Calculated properties

compound  space group  case  expt.  theory  remark  result
N  Immm  pressure: 6 GPa  N2 (Pa-3): optical gap = 8.5 eV (film, 6 K, VUV absorption)  rev-vdW-DF2  -  calculated min. direct gap 6.781 eV
Au9Zn2Cu  Cmmm  -  -  r2SCAN+rVV10  doubtful: it includes the strain energy of another functional's geometry  ΔE_f -0.10 eV/atom
Mn2Ga3  P-3m1  -3.6% biaxial strain in the (0001) plane  -  MS2  -  density of electronic states g(E) within roughly 0.2 eV on either side of the Fermi level 0.632 states/eV per atom; DOS spin polarization near E_F 25.20 %; largest local magnetic moment (spin contribution) 1.783 Bohr magnetons
wurtzite CdTe  -  -  -  LDA  -  lowest ω_opt(Γ) (< 0 if imaginary) 25.53 1/cm